DFT results

MgZn2O3 (Cmc21) / DD-r2SCANH with spin-orbit coupling / computed band gap E_g 4.74 eV [lab value: MgZn2O3 (alloy, P63mc): band gap 3.99 eV (film, optical transmission)]
LaMg4Al2 (P42/mnm), (301) surface / r2SCAN / surface energy γ 0.91 J m⁻²
Zr8C3N2 (C2/m), (20-1) surface / r2SCAN / surface energy γ 1.79 J m⁻²
La3Cu3Bi4 (I-43d) / r2SCAN+rVV10 / rigidity modulus 47 GPa / Young's modulus 116 GPa
ordered Ta0.625Nb0.375 (P4/mmm) / r2SCAN / meta-GGA (r2SCAN) adsorption energy for *F -2.201 eV
In3AsSe3 (Cm) / r2SCAN / electronic dielectric permittivity ε_el (r2SCAN meta-GGA) 7.97
Ag5InSn (C2/c) / r2SCAN / magnetic moment 0.00 μB per atom
Fe2VSi (Fm-3m) / r2SCAN / rigidity modulus 132 GPa / Young's modulus 326 GPa
Lu2Mn3Sb3O14 (C2/m), neutral O vacancy / r2SCAN+U / ΔM_tot per vacancy 0.00 μB
Cd3BeSe4 (P-43m) / r2SCAN+rVV10 / bulk elastic modulus 60 GPa
Na2CdSiO4 (I-42m) / r2SCAN / bulk elastic modulus 86 GPa
BaLaMgRuO6 (I-4) / HSE06 / computed lowest direct bandgap 2.60 eV
LaTiGe3 (P63/mmc), (30-31) surface / r2SCAN / surface energy γ 1.26 J m⁻²
Pt2Ge (I4/mmm), (114) surface / r2SCAN / WF 5.06 eV
Fe2CoSn3 (Cmmm) / r2SCAN / magnetic moment 1.11 μB per atom
Fe5Ni2 (I4/mmm) / r2SCAN / magnetic moment 2.18 μB per atom